| Compound | Symmetry | Case | Theory | Remark | Result | measured |
|---|---|---|---|---|---|---|
| BeTe | #216 | - | GFN1-xTB (tight binding) | - | cell volume per atom 21.4 Å3/atom | - |
| WIr2Cu | #123 | - | PET-MAD-S 1.6 (machine-learned potential) | without LO-TO splitting | ω_max(Γ) 223 1/cm | - |
| ZrScN2 | #123 | - | PBE | - | density of electronic states g(E) within roughly 0.4 eV on either side of the Fermi level 0.220 states/eV per atom | - |
| Ti2CGe MAX phase | #194 | +2% equibiaxial strain in (0001) | r2SCAN | - | cell volume per atom 13.7 Å3/atom | - |
| Mo | - | +1.6% equibiaxial strain in (001) | spline MEAM (force field) | - | strain energy 11.79 meV/atom; mean in-plane stress (negative in compression) 7.339 GPa | - |
| SrGa2 | #191 | - | PET-OMAD-S (machine-learned potential) | - | second-order elastic constant C44 24.86 GPa; isotropic Poisson ratio (VRH) 0.222; longitudinal sound velocity vl (polycrystalline) 3.887 km s⁻¹; transverse acoustic velocity vT in polycrystalline form 2.325 km s⁻¹; ΘD (elastic) 261.9 K | - |
| Mg3BiAs | #12 | - | PBEsol | doubtful: the gap is so narrow that the bands may be inverted | directionally averaged hole effective mass (harmonic mean) 0.053 mₑ | - |
| hcp Ag | - | - | PBEsol | - | ΘD (elastic) 237.6 K | Ag (phase not stated): Debye temperature 220 K (103.14 K, calorimetric, from Debye function at the stated temperature, heat capacity) |
| CsSnP | #129 | - | PBEsol | doubtful | me* 0.61 mₑ | - |
| B2 PdCu | - | -1% strain applied along the [110] axis | MEAM (force field) | - | cell volume per atom 12.7 Å3/atom | unstrained PdCu (Pm-3m): volume 13.34 Å³/atom (diffraction) |
| W3Nb | #221 | - | r2SCAN | - | lowest ω_opt(Γ) (< 0 if imaginary) 101.5 1/cm | - |
| BeZnS2 | #156 | - | PBE | - | second-order elastic constant C13 40.63 GPa; second-order elastic constant C33 179.9 GPa; second-order elastic constant C44 37.36 GPa; isotropic Poisson ratio (VRH) 0.269; longitudinal sound velocity vl (polycrystalline) 6.412 km s⁻¹; transverse acoustic velocity vT in polycrystalline form 3.605 km s⁻¹ | - |
| Mg2SiGeO6 | R3 | - | PBEsol | - | bulk modulus B 189 GPa | - |
| GaInBP3 | P3m1 | - | PET-OMat-S (machine-learned potential) | - | bulk modulus B 80 GPa | - |
| In4P3Bi | #121 | - | HSEsol | - | theoretical band gap 0.41 eV | - |
| TiHfC2 | #123 | - | PBEsol | - | second-order elastic constant C13 107.5 GPa; second-order elastic constant C33 552.6 GPa; second-order elastic constant C44 169.5 GPa; isotropic Poisson ratio (VRH) 0.205; longitudinal sound velocity vl (polycrystalline) 7.354 km s⁻¹; transverse acoustic velocity vT in polycrystalline form 4.478 km s⁻¹ | - |
| Au2AgSn | #187 | - | r2SCAN | - | ΔHf 0.00 eV atom⁻¹ | - |
| Zn2SSe | P-4m2 | -3% biaxial strain in the (001) plane | PBE | - | cell volume per atom 21.8 Å3/atom | - |
| Sc2NiPd | Fm-3m | - | PBEsol | - | longitudinal sound velocity vl (polycrystalline) 5.305 km s⁻¹; transverse acoustic velocity vT in polycrystalline form 2.634 km s⁻¹; ΘD (elastic) 346.1 K | - |
| Föppl-structure LiO | - | - | BLYP+D3(BJ) | - | theoretical band gap 1.87 eV | optical gap 3.0 eV (powder, 295 K, UV/Vis diffuse reflectance) |
| TaVGe | #156 | - | PBEsol | - | ΔHf 0.08 eV atom⁻¹ | - |
| ZrHf3C4 | Pmmm | - | PBEsol | - | cell volume per atom 12.3 Å3/atom | - |
| GeC | R-3m | - | HSEsol | - | theoretical band gap 1.07 eV | - |
| SrBi2O6 | #162 | lattice parameters set to SrSb2O6 values | PBE | - | theoretical band gap 2.01 eV | unstrained SrBi2O6 (P-31m): optical gap 2.0 eV (diffuse reflectance) |